* gray tin (Sn), -0.75% (001) biaxial strain: DFT-LDA V/N 34.1 Å³/atom; vs observed: unstrained Sn (Fd-3m): volume = 34.19 Å³/atom (diffraction)
* GeSiO$_{4}$ (P6$_{3}$): SevenNet-0 (machine-learned potential) V/N 17.0 Å³/atom
* Cd3In2GeO8 (Cm), +1.5% biaxial strain in the (001) plane: SevenNet-0 (machine-learned potential) V/N 14.2 Å³/atom
* Zn$_{2}$As$_{2}$O$_{7}$ (C2/m), -1.2% (010) biaxial strain: GGA-PBE V/N 12.4 Å³/atom; vs observed: unstrained Zn2As2O7 (C2/c): volume = 12.13 Å³/atom (240 K, diffraction)
* CrLiS$_{2}$ (C2/m), under uniaxial strain of -0.5% in the [001] direction: MACE-MPA-0 (machine-learned potential) V/N 16.0 Å³/atom; vs observed: unstrained CrLiS2 (P-3m1): volume = 15.57 Å³/atom (diffraction)
* CuAu-ordered AlGaAs$_{2}$ (P$\bar{4}$m2), under uniaxial strain of -1.5% in the [100] direction: GFN1-xTB (tight binding) V/N 22.7 Å³/atom
* TaScCa2O6 (#25): MACE-MPA-0 (machine-learned potential) V/N 13.6 Å³/atom
* Ge$_{7}$Si$_{3}$ (R3m), +1.6% (10$\bar{1}$0) biaxial strain: GGA-PBE V/N 23.4 Å³/atom
* In$_{5}$GaN$_{6}$ (P3m1), under uniaxial strain of +2.4% in the [0001] direction: SevenNet-0 (machine-learned potential) V/N 15.5 Å³/atom
* Na$_{2}$HCl (R$\bar{3}$m), +1% (10$\bar{1}$0) biaxial strain: GGA-PBEsol V/N 18.4 Å³/atom
* HfZrO$_{4}$ (P$\bar{4}$m2), +2% (001) biaxial strain: PET-MAD-S 1.6 (machine-learned potential) V/N 11.6 Å³/atom
* YScInN3 (P3m1): DFT-LDA V/N 12.4 Å³/atom
* 1T-HfS2 (P-3m1), -2% uniaxial strain along [1-100]: PBE+D3(BJ) V/N 21.2 Å³/atom
* In6AlP3Sb4 (R3m), at 1.5 GPa: GGA-PBEsol V/N 28.9 Å³/atom
* RbLiSO (P3m1): PBEsol+D3 V/N 21.6 Å³/atom
* ZrHfCN (P1): MACE-MPA-0 (machine-learned potential) V/N 12.4 Å³/atom
* Ta$_{2}$O$_{5}$ (I4/mmm), under 10 GPa: MACE-MPA-0 (machine-learned potential) V/N 17.7 Å³/atom; vs observed: Ta2O5 (Pmmm) at ambient pressure: volume = 12.73 Å³/atom (diffraction)
* WMoS2Te2 (P3m1), +4.5% biaxial strain in the (0001) plane: PBE+D3(BJ) V/N 21.9 Å³/atom
* 10H-ZnS, -1.5% (10$\bar{1}$0) biaxial strain: Stillinger-Weber (force field) V/N 19.5 Å³/atom; vs observed: unstrained ZnS (10-layer polytype, P63mc): volume = 19.76 Å³/atom (diffraction)
* Fe$_{2}$Sr$_{3}$O$_{6}$ (I4/mmm): PET-OMat-S (machine-learned potential) V/N 14.4 Å³/atom
* Ca$_{3}$BaO$_{4}$ (C2/m): GGA-PBE V/N 16.1 Å³/atom
* Ga$_{3}$AlSr$_{4}$Si$_{4}$H$_{4}$ (P3m1): GGA-PBEsol V/N 18.1 Å³/atom
* Tl$_{2}$Te$_{5}$ (I4/m): GGA-PBE V/N 37.6 Å³/atom
* InCuO$_{2}$ (P3m1): GGA-PBEsol V/N 13.5 Å³/atom; vs observed: InCuO2 (R-3m): volume = 13.60 Å³/atom (diffraction)
* Hg3S2Se (Imm2): MACE-MPA-0 (machine-learned potential) V/N 28.4 Å³/atom
* Ta2F (Fmmm): GGA-PBEsol V/N 15.7 Å³/atom
* CaCu5-type Ni$_{5}$La, -0.5% (0001) biaxial strain: DFT-LDA V/N 13.2 Å³/atom; vs observed: unstrained Ni5La (P6/mmm): volume = 14.46 Å³/atom (diffraction)
* In2AsSb (P3m1), at 4.5 GPa: r²SCAN V/N 29.5 Å³/atom
* hcp Sc (P63/mmc), at 4.5 GPa: GGA-PBE V/N 22.9 Å³/atom; vs observed: Sc (P63/mmc) at ambient pressure: volume = 24.81 Å³/atom (diffraction)
* TiGe (F$\bar{4}$3m): PET-MAD-S 1.6 (machine-learned potential) V/N 24.5 Å³/atom
* AlGaSc$_{2}$Se$_{6}$ (Cm): GGA-PBEsol V/N 22.7 Å³/atom
* MnFe3 (C2/m), +2% biaxial strain in the (001) plane: GGA-PBE (remark: doubtful) V/N 11.4 Å³/atom